| formula | space group | system | method | remark | result | experiment |
|---|---|---|---|---|---|---|
| NiCo(SeO3)2 | P21/c | - | DFT (r2SCAN) | - | density 5.57 g/cm3; energy relative to the most stable decomposition products 28 meV per atom; cohesion energy 4.12 eV atom⁻¹ | - |
| CsAgBi2S4 | Cmc21 | - | r2SCAN+D3 | - | ΔHf -0.6 eV atom⁻¹ | - |
| BaMg4Ge3 | P4/mmm | - | DFT (r2SCAN) | - | cell volume per atom 23 Å³/atom | - |
| MnFeO4H2 | No. 31 | - | DFT (r2SCAN) | - | maximum atomic magnetic moment μ_max 3.73 Bohr magnetons; volume magnetization μ0M 0.00 T; energetic preference for ferromagnetism over the lowest-lying alternative ordering -134 meV per magnetic atom | - |
| vanadous chloride (VCl2) | No. 57 | - | r2SCAN+U+rVV10 | - | maximum atomic magnetic moment μ_max 2.37 Bohr magnetons; volume magnetization μ0M 0.00 T; energetic preference for ferromagnetism over the lowest-lying alternative ordering -123 meV per magnetic atom | - |
| FeHfSb | No. 216 | - | DFT (r2SCAN) | - | ΔHf -0.3 eV atom⁻¹ | - |
| BaLaNiO4 | I4mm | - | DFT (r2SCAN) | the magnetic order is undecided | magnetization M 0.0 Bohr magnetons per atom | - |
| Mn3FeO8H | No. 6 | - | DFT (r2SCAN) | - | shear modulus G 128 GPa; Young's modulus 318 GPa | - |
| NiFe2TiO6 | R3 | - | DFT (r2SCAN) | - | maximum atomic magnetic moment μ_max 3.82 Bohr magnetons; volume magnetization μ0M 0.93 T; energetic preference for ferromagnetism over the lowest-lying alternative ordering -106 meV per magnetic atom | - |
| rubidium hexafluorohafnate(IV) (Rb2HfF6) | No. 15 | - | DFT (r2SCAN) | - | cell volume per atom 16 Å³/atom | Rb2HfF6 (P-3m1): volume 17.43 Å³/atom (diffraction) |
| MoNaCsO4 | No. 7 | - | r2SCANh | - | cell volume per atom 23 Å³/atom | - |
| FeCdF4 | No. 13 | start: HSE06 | DFT (HSE06) | - | Eg (HSE06 starting point for G₀W₀) 2.20 eV | - |